| Formula | Space group | System | expt. | Method | Remark | Result |
|---|---|---|---|---|---|---|
| rocksalt tantalum carbide | - | - | volume = 11.04 Å³/atom (diffraction) | WC | - | V/N 11.0 Å^3/atom |
| ReMoTe₄ | No. 187 | - | - | r2SCAN+rVV10 | doubtful: it includes the strain energy of another functional's geometry | enthalpy of formation -0.05 eV atom⁻¹ |
| B2 ZnY | - | - | volume = 22.56 Å³/atom (diffraction) | PBE | - | V/N 22.8 Å^3/atom |
| SnCuAg | No. 139 | - | - | PBEsol | - | DOS within ~0.2 eV of EF 0.322 states/eV per atom |
| VSe₂ (vanadium diselenide) | No. 164 | - | - | PBE+D3(BJ) | doubtful | net spin moment 0.11 μB per atom |
| AuSe | Fm-3m | - | AuSe (β, C2/m): band gap = 0.7 eV (bulk) | LDA | - | theoretical band-gap energy 0.00 eV |
| Pb₃Mg₂S₄Se | No. 44 | [001]–[100] shear strain: +1.5% | - | PBEsol | - | E_strained − E_unstrained 0.667 meV atom⁻¹; τ 0.596 GPa |
| Zn4SSe2Te | Pmm2 | +1% uniaxial strain along [100] | - | Stillinger-Weber (force field) | - | V/N 23.7 Å^3/atom |
| NbFeTe₂Se₂ | No. 187 | - | - | rVV10 | without LO-TO splitting | highest phonon wavenumber at q = 0 (without LO–TO splitting) 260 cm⁻¹ |
| Cd₄SiS₆ | No. 9 | [010]–[001] shear strain: +4.5% | - | GLLB-SC | - | electron effective mass 0.23 m_0 |
| trigonal selenium | No. 154 | -0.5% biaxial strain parallel to (0001) | unstrained Se (grey, P3121): density = 4.82 g/cm³ (293 K); unstrained Se (trigonal A8, P3121): a = 4.364, c = 4.959 Å (298 K) | PBE+D3(BJ) | - | cell parameter a 4.042 Å; c lattice constant 5.148 Å; theoretical density 5.402 g/cc; average nearest-neighbor distance 2.447 Å; minimum distance from Se to its nearest neighbors 2.447 Å; d_max from Se to its first coordination shell 2.447 Å |
| As₄Sb₂STe₈ | No. 12 | - | - | LDA | doubtful: it includes the strain energy of another functional's geometry | enthalpy of formation -0.05 eV atom⁻¹ |